DFT results

Within r²SCAN, tetragonal perovskite BaO3Ti is found to have a calculated bandgap energy of 2.13 eV. In experiments on BaO3Ti (P4mm), the band gap is 3.2 eV (tetragonal, approximate).

Within PBE, Ge3Sn2 [C2/m, monoclinic] is found to have a calculated bandgap energy of 0.00 eV.

Within RPBE, MgO2Zn [C2/m, monoclinic] is found to have a calculated bandgap energy of 2.49 eV. Measurements on MgO2Zn (alloy, P63mc) find a band gap of 4.5 eV (film).

Within WC, MnFe [P4/mmm] (remark: doubtful) is found to have a calculated bandgap energy of 0.00 eV.

The (111) surface plane of diamond cubic Si (film thickness: 9.4 Å, termination: H) was studied in rSCAN, where its calculated bandgap energy equals 1.34 eV. Experimentally, bulk Si (diamond cubic, Fd-3m) has a band gap of 1.12 eV (300 K, absorptance spectroscopy with Tauc analysis).

Al2InN3 [Cm, monoclinic] was studied in HSE06@PBE, where its calculated bandgap energy equals 3.12 eV.

B1 AlN was studied in PBE0@PBE, where its calculated bandgap energy equals 6.68 eV. Measurements on AlN (wurtzite, P63mc) find a band gap of 6.2 eV (298 K).

A (10-10) slab of MnSb (ca. 10 Å thick, outermost antimony exchanged for bismuth) was studied in r²SCAN, where its calculated bandgap energy equals 0.00 eV.

The (010) surface plane of AuCuSn8 [C222, orthorhombic] (t_film = 17.7 Å) was studied in PBE+rVV10L, where its calculated bandgap energy equals 0.00 eV.

Within PBE, the (110) surface plane of antifluorite Na2Se (t_film = 14.5 Å) is found to have a calculated bandgap energy of 1.94 eV.

Within PBEsol+U, the (100) surface of BaSrTiSnO6 [I-4] (11.3 Å film) is found to have a calculated bandgap energy of 2.45 eV.

Within MS2, Cd6S5Te [P1, triclinic] is found to have a calculated bandgap energy of 0.76 eV.

Within LDA, SnCN2H5I2Br [Pm] is found to have a calculated bandgap energy of 0.43 eV.

Within r²SCAN, the (100) surface plane of O4SiSn [C2, monoclinic] (t_film = 9.9 Å) (remark: doubtful: the gap is so narrow that the bands may be crossed or inverted) is found to have a calculated bandgap energy of 0.02 eV.

Within PBE, the (110) surface plane of sinoite (N2OSi2) (t_film = 9.4 Å) is found to have a calculated bandgap energy of 3.71 eV.

A freestanding sheet of S3Sb2 was studied in PBE, where its calculated bandgap energy equals 1.24 eV.